Simulation summary

With GGA-PBEsol, we obtain for CoNi2Cu2Al5 (P4mm) an incompressibility of 157 GPa.
With r²SCAN, we obtain for SbSeU (P4/nmm) a magnetic moment of 0.9 μB/atom. Experimentally, it has a saturation moment per atom of 0.56 μB (5 K, spontaneous moment from easy-axis magnetisation).
Calculations on AsFe$_2$Ni$_9$ (P4/mmm) with PBEsol+DMFT yield a largest long-lived d-shell local moment in the paramagnetic state of 2.548 μB and a largest unscreened (instantaneous) d-shell local moment of 2.763 μB.
Calculations on Ni3P (P6322) with r²SCAN yield a DOS near E$_F$ (about ±0.2 eV) of 0.410 states/eV per atom, an elastic constant C$_{11}$ of -314.2 GPa, an elastic constant C$_{12}$ of 715.0 GPa, an elastic constant C$_{13}$ of 153.5 GPa, an elastic constant C$_{33}$ of 196.7 GPa and an elastic constant C$_{44}$ of 10.28 GPa.
Calculations on SiGe7 (P-4m2) (-1.5% uniaxial strain along [001]) with M06 yield a calculated bandgap of 1.0 eV.
Calculations on Br$_6$CsMnSc (P312) with GGA-PBEsol yield a magnetic moment of 0.6 μB/atom.
With HSE, we obtain for PbSrInSbO6 (F-43m) a calculated minimum direct band gap of 3.221 eV.
Calculations on CrI$_6$MgRb (P312) with SCAN yield a magnetic moment of 0.3 μB/atom.